Computed values

- CaMnAsH (space group P4/nmm): PET-OMat-S (machine-learned potential) average volume per atom 15.4 A^3/atom
- scandium iron zinc germanide Sc2FeZn4Ge2 (space group I4/mmm), ferromagnetic configuration: r2SCAN average volume per atom 16.9 A^3/atom
- aluminum zirconium niobium oxide Al4ZrNbO10 (space group Amm2): PBEsol average volume per atom 11.0 A^3/atom
- OsTe2Br12 (space group C2/m): rVV10 average volume per atom 32.6 A^3/atom
- ZnPbSSe (space group R3m), at a pressure of 0.5 GPa: rev-vdW-DF2 average volume per atom 27.4 A^3/atom
- indium gallium arsenide In2GaAs3 (space group C2/m), at a pressure of 4 GPa: PBEsol average volume per atom 20.3 A^3/atom
- platinum niobium sulfide PtNb2S6 (space group C2/m): rev-vdW-DF2 average volume per atom 19.2 A^3/atom
- Gd2Co2B3C (space group P1), at 1.5 GPa: HSE06 average volume per atom 13.5 A^3/atom
- GeSi6C (space group R3m): GFN1-xTB (tight binding) average volume per atom 19.9 A^3/atom
- SeO2 (space group P2_12_12_1): PET-OMAD-S+D3(BJ) (machine-learned potential) average volume per atom 13.8 A^3/atom; vs observed: SeO2 (P42/mbc): volume = 14.75 Å³/atom (286 K, diffraction)
- Ag3In5 (space group Pmmm): AM05 average volume per atom 21.5 A^3/atom
- intermetallic Nb2Rh (space group Fmmm): rVV10 average volume per atom 17.1 A^3/atom
- strontium scandium oxide Sr2Sc2O5 (space group P4/mmm): SevenNet-0 (machine-learned potential) average volume per atom 14.8 A^3/atom
- ZnCaGe2O6 (space group R-3): rigid-ion Morse (force field) average volume per atom 12.3 A^3/atom; vs observed: ZnCaGe2O6 (C2/c): volume = 12.01 Å³/atom (298 K, diffraction)
- Kr (space group Im-3m): r2SCAN+D3(BJ)-ATM+SOC average volume per atom 47.7 A^3/atom
- AlGa4PN6 (space group R3): PET-OMat-S+D3(BJ) (machine-learned potential) average volume per atom 11.3 A^3/atom
- barium tin oxide BaSnO3 (space group P2_1/m): rigid-ion Morse (force field) average volume per atom 21.5 A^3/atom; vs observed: BaSnO3 (Pm-3m): volume = 13.87 Å³/atom (diffraction)
- intermetallic Ba2IrCuAl4 (space group Amm2), under biaxial strain of +1.2% in the (100) plane: r2SCAN average volume per atom 24.3 A^3/atom
- ZrTa4Mo (space group Amm2): PBEsol average volume per atom 17.8 A^3/atom
- ordered BaCuP0.5As0.5 (space group P-6m2): rSCAN average volume per atom 24.4 A^3/atom
- scandium copper oxide ScCu7O12 (space group Im-3), under biaxial strain of +3% in the (110) plane: r2SCAN average volume per atom 9.6 A^3/atom
- SrAs2Se3S (space group P1), P1 configuration, 36% heteroatomic pairs: r2SCAN average volume per atom 29.2 A^3/atom
- CoPd2Zn (space group P4mm), +1.5% biaxial strain in the (001) plane: PBEsol average volume per atom 13.2 A^3/atom
- LiMnS2 (space group C2/m), at 6 GPa: PET-OMat-S (machine-learned potential) average volume per atom 13.6 A^3/atom